First-principles data

Within HSE06@PBE, the (010) facet of monoclinic ordered In₀.₅Al₀.₅P (#8) (8.0 Å thick film) is found to have an ionization energy of 6.0 eV.

Within PBE0@PBE, the (111) surface of vacancy-ordered double perovskite Rb2SnCl6 (Fm-3m) (17.5 Å film) is found to have an ionization energy of 8.3 eV.

Within rev-vdW-DF2, a two-dimensional (2D) nanosheet of monoclinic ordered Sn₀.₅Ge₀.₅Se (#11) (4-layer) is found to have an ionization energy of 4.9 eV.

The (0001) facet of alpha-quartz O₂Si (#152) (5.5 Å thick film) was studied in HSE06+D3(BJ), where its ionization energy equals 9.5 eV. Measurements on O2Si (amorphous) find an ionisation energy of 9.4 eV.

Within RPBE, the (11-20) facet of rhombohedral ordered Mg₀.₂Zn₀.₈Te (#160) (6.6 Å thick film) is found to have an ionization energy of 5.3 eV.

Within PBE0@PBE, a two-dimensional (2D) nanosheet of trigonal SSeSn (#156) (1 monolayer) (remark: doubtful) is found to have an ionization energy of 6.8 eV.

The (11-20) facet of rhombohedral CdSSeZn (#160) (6.1 Å thick film) was studied in DFT (PBEsol), where its ionization energy equals 5.8 eV.

Within DFT (PBEsol), the (110) facet of beta-GaN (9.7 Å thick film) is found to have an ionization energy of 5.7 eV. When GaN (P63mc) is measured, the ionisation energy is 7.5 eV (p-type; sum of electron affinity and band gap).

A two-dimensional (2D) nanosheet of hexagonal S₂Zr (#186) (2-layer) was studied in DFT-LDA (remark: doubtful), where its ionization energy equals 6.5 eV. Experiment gives S2Zr (P-3m1) an ionisation energy of 6.9 eV (single crystal, (001) face, photoemission threshold).

Within DFT-LDA, the (11-20) facet of rhombohedral Cd₂MgTe₅Zn₂ (#160) (4.5 Å thick film) is found to have an ionization energy of 5.7 eV.

Within DFT (PBEsol), the (11-20) surface of GaAlPSb (R3m) (8.3 Å film) is found to have an ionization energy of 5.1 eV.

The (11-20) facet of trigonal AlAsGaSb (#156) (8.3 Å thick film) was studied in HSE06@PBE, where its ionization energy equals 5.3 eV.

Within DFT (PBEsol), the (110) facet of zinc-blende AsGa (#216) (10.1 Å thick film) is found to have an ionization energy of 5.0 eV. In experiments on it, the ionisation energy is 5.47 eV ((110) face).

A two-dimensional (2D) nanosheet of ordered BiBr₂.₅Cl₀.₅ was studied in optB88-vdW (remark: doubtful), where its ionization energy equals 7.5 eV.

Within DFT (PBE), the (11-20) facet of trigonal ordered Sc₀.₅Al₀.₅N (#156) (6.7 Å thick film) is found to have an ionization energy of 4.4 eV.

The (010) facet of orthorhombic AsLaTe (#62) (8.3 Å thick film) was studied in PBEsol+D3, where its ionization energy equals 4.1 eV.

A sheet of Ge2SeTe (Pmc21) (1 layer) was studied in HSE06@PBE, where its ionization energy equals 4.4 eV.

Within HSE06@PBE, a two-dimensional (2D) nanosheet of rhombohedral ordered Zn₀.₇₅Cd₀.₂₅Cl₂ (#166) (1 monolayer) is found to have an ionization energy of 8.7 eV.

The (010) facet of mohite (Cu₂S₃Sn) (17.2 Å thick film) was studied in DFT (PBEsol), where its ionization energy equals 5.0 eV. In experiments on Cu2S3Sn (Cc), the ionisation energy is 5.18 eV (powder, photoemission yield spectroscopy).

Within DFT-LDA, the (11-20) facet of rhombohedral MgPbSeTe (#160) (6.4 Å thick film) is found to have an ionization energy of 4.9 eV.

The (100) facet of orthorhombic Bi₂Se₃ (#62) (17.5 Å thick film) was studied in HSE06@PBE, where its ionization energy equals 5.7 eV.

The (010) facet of tetragonal Pb₄S₃SnTe₂ (#107) (9.3 Å thick film) was studied in DFT (PBE), where its ionization energy equals 4.1 eV.

The (11-20) facet of rhombohedral ordered Ga₀.₅Al₁.₅O₃ (#148) (7.3 Å thick film) was studied in r2SCAN meta-GGA, where its ionization energy equals 8.0 eV.

Within DFT (PBE), neutral V_Te (next to 2 Bi and 1 Sb) in a sheet of BiSbSeTe₂ (20-atom supercell) (remark: doubtful) is found to have an ionization energy of 4.8 eV.

The (110) surface of Lu2Si2O7 (C2/m) (10.6 Å film) was studied in DFT (PBEsol), where its ionization energy equals 6.6 eV.

The (010) facet of orthorhombic F₂Pb (7.7 Å thick film) was studied in r2SCAN meta-GGA, where its ionization energy equals 6.9 eV.

Within HSE06@PBE, a two-dimensional (2D) nanosheet of orthorhombic GeSe (3-layer) is found to have an ionization energy of 4.8 eV. As measured, GeSe (orthorhombic layered, Pnma) has an ionisation energy of 5.48 eV (XPS).

Within DFT (PBE), the (100) facet of tetragonal LaOSbSe₂ (#129) (4.1 Å thick film) is found to have an ionization energy of 5.6 eV.

Within rev-vdW-DF2, a two-dimensional (2D) nanosheet of monoclinic GeSeSnTe (#11) (2-layer) is found to have an ionization energy of 4.8 eV.

Within DFT (PBEsol), the (010) facet of monoclinic AlIn₄P₄Sb (#8) (4.2 Å thick film) is found to have an ionization energy of 5.3 eV.

The (10-10) facet of 4H-SeZn (10.4 Å thick film) was studied in r2SCAN meta-GGA, where its ionization energy equals 5.8 eV. In experiments on SeZn (F-43m), the ionisation energy is 6.7 eV (approximate value).

Within r2SCAN+rVV10, a sheet of 1T-SnSe2 (P-3m1) (4 layers) is found to have an ionization energy of 6.2 eV.